formula; space group; system; method; remark; result; lab value
tetragonal CsO2; I4/mmm; -; revTPSS; -; formation energy per atom -0.86 eV per atom; formation enthalpy = -286 kJ/mol (298 K)
La2O2(SO4); C2/c; -; B3LYP; -; volume per atom 14.2 A^3/atom; -
LiTi₂O₄ spinel; -; -; LAK; -; Ti spin moment 0.24 μB; -
tetragonal Rh₂VSn; I4/mmm, #139; -; r²SCANh; in its own antiferromagnetic order; total magnetic moment per atom 0.00 μ_B/atom; -
ZrS3; P21/m; -; r²SCAN+D3; -; formation energy per atom -1.44 eV per atom; formation enthalpy = -619.8 kJ/mol (powder, assessed value from Chemical Thermodynamics of Zirconium)
NbCo3; P63mc; -; optB88-vdW; -; volume per atom 12.3 A^3/atom; -
rutile-type MnF₂; -; on the r2SCAN+U structure; HISS; -; calculated band gap 5.94 eV; band gap = 9.0 eV (rutile)
cotunnite-type PbBr2; Pnma; on the r2SCAN+rVV10 structure; CAM-B3LYP; -; calculated minimum direct band gap 6.88 eV; band gap = 4.1 eV (8 K, two-photon excitation spectroscopy)
monoclinic BaGa₂Si₂O₈; C2/c, #15; -; HSE06+D3; -; "a-axis lattice constant 13.419 Å; cell length b 13.188 Å; c 8.669 Å; beta 100.74 °"; -
orthorhombic Mo₂C; Pbcn, #60; -; BLYP; -; volume per atom 13.0 A^3/atom; -
monoclinic CsSbSe₂; P2₁/c, #14; -; LAK; -; volume per atom 39.2 A^3/atom; volume = 35.65 Å³/atom (diffraction)
manganocolumbite (MnNb₂O₆); -; -; r²SCAN0; -; calculated band gap 4.97 eV; -
orthorhombic Ba₄Ru₃O₁₀; Cmce, #64; -; BEEF-vdW; -; "a-axis lattice constant 5.846 Å; cell length b 13.385 Å; c 13.306 Å"; a = 5.767, b = 13.245, c = 13.064 Å (10 K, neutron powder diffraction, on the paper's own axes)
BeI2; I41/acd; -; r²SCAN+D4; -; "a-axis lattice constant 12.379 Å; c 21.269 Å"; a = 12.19, c = 21.325 Å (diffraction)
cubic Sc2O3; Ia-3; on the r2SCAN structure; DD-RSH-CAM; -; calculated minimum direct band gap 7.23 eV; band gap = 5.7 eV
monoclinic Pr₂Te₄O₁₁; C2/c, #15; -; r²SCAN; -; volume per atom 15.7 A^3/atom; volume = 15.30 Å³/atom (diffraction)